With DFT-PBEsol, we obtain for hexagonal Ga<sub>3</sub>Ag<sub>2</sub>Ba [P6/mmm] a lattice parameter a of 5.704 Å, a unit-cell parameter c of 4.422 Å, a density ρ of 7.493 g/cm³, a mean nearest-neighbour distance of 2.846 Å and an average bond length from Ag to its 6 closest atoms of 2.757 Å.
With optB88-vdW, we obtain for monoclinic NiPd<sub>3</sub>Si<sub>3</sub>Ge [Pm] (remark: doubtful: it includes the strain energy of another functional's geometry) a mixing energy relative to Pd<sub>3</sub>NiGe<sub>4</sub> and Pd<sub>3</sub>NiSi<sub>4</sub> in the Pm structure of 3.528 meV per atom.
Calculations on Si2N2O [Cmc21] with LAK yield an onset energy of strong light absorption (abs. coeff. 10/μm) of 7.538 eV, a reflectance at 589 nm of 7.686 %, a real part of the complex refractive index at 589 nm of 1.767, a 589 nm extinction coefficient of 0.000, a real part of the complex refractive index at 193 nm of 2.051 and a 193 nm extinction coefficient of 0.007. In the lab, Si2N2O (Cmc21) shows a refractive index of 1.855 (sinoite, at 589 nm, greatest principal value).
With DFT-r2SCAN, we obtain for monoclinic CdPb<sub>3</sub>SSe<sub>3</sub>(0 1 0) [Cm] (4.2 Å thick) a conduction band minimum below the vacuum level of 2.96 eV.
Calculations on cubic AuPtCaSr(1 1 0) [F-43m] (5.1 Å thick) with DFT-r2SCAN (remark: doubtful) yield a work function of 2.40 eV.
With DFT-HSE06, we obtain for cubic WCaBa<sub>2</sub>O<sub>6</sub>(1 1 0) [Fm-3m] (11.8 Å thick) a theoretical E<sub>g</sub>^dir of 3.973 eV. In the lab, bulk WCaBa2O6 (I4/m) shows a band gap of 3.6 eV (powder, diffuse reflectance).
Calculations on titanium at the scandium position in cubic NiRhScY [F-43m] (1 out of 8) with r²SCAN+SOC (remark: doubtful: it includes the strain energy of another functional's geometry) yield a substitutional energy of 0.74 eV.
With DFT-r2SCAN, we obtain for tetragonal Zn<sub>2</sub>Mg<sub>2</sub>Sr [I4/mmm] an average DOS within approximately ±0.2 eV of the Fermi level of 0.575 states/eV per atom.
With r²SCAN+rVV10, we obtain for zinc at the iron position (site 2 of 2) in triclinic HFeO<sub>2</sub> [P1] (1 out of 16) a largest local magnetic moment (spin contribution) of 3.950 μB.
With rev-vdW-DF2, we obtain for monoclinic ZnAs<sub>2</sub> a theoretical maximum bandgap in the neighbourhood of the Fermi energy of 0.217 eV and a theoretical occupied-unoccupied gap of 0.217 eV. When it is measured, the band gap is 0.98 eV (300 K, exciton line in transmission plus binding energy).
With PBEsol+DMFT, we obtain for trigonal TiTa<sub>2</sub>Sr<sub>3</sub>O<sub>9</sub> [P-3m1] a maximum PM-phase persistent d-shell moment of 0.274 μB and a largest instantaneous d-shell magnetic moment of 1.346 μB.
With r²SCAN+D3(BJ), we obtain for C substituting for N (next to 2 In and 4 Sc) in YSc2In3N6 [Pmmm] (1 in 12) a substitutional energy of 3.80 eV.
Calculations on cadmium at the indium position in tetragonal InPt<sub>6</sub>Sc [P4/mmm] (1 out of 4) with DFT-r2SCAN yield a substitutional energy of 0.83 eV.
Calculations on Sn substituting for Ni in InNiO3 [R3c] (1 in 8) with DFT-r2SCAN (remark: doubtful) yield a total magnetization of the cell of 7.999 μB.
Calculations on orthorhombic Au<sub>13</sub>Pd<sub>3</sub> [Amm2] with DFT-PBEsol yield an average DOS within approximately ±0.4 eV of the Fermi level of 0.308 states/eV per atom.
With DFT (LDA), we obtain for mercury at the gallium position in tetragonal Al<sub>5</sub>GaAg [P4/mmm] (1 out of 4) an average DOS within approximately ±0.4 eV of the Fermi level of 0.389 states/eV per atom.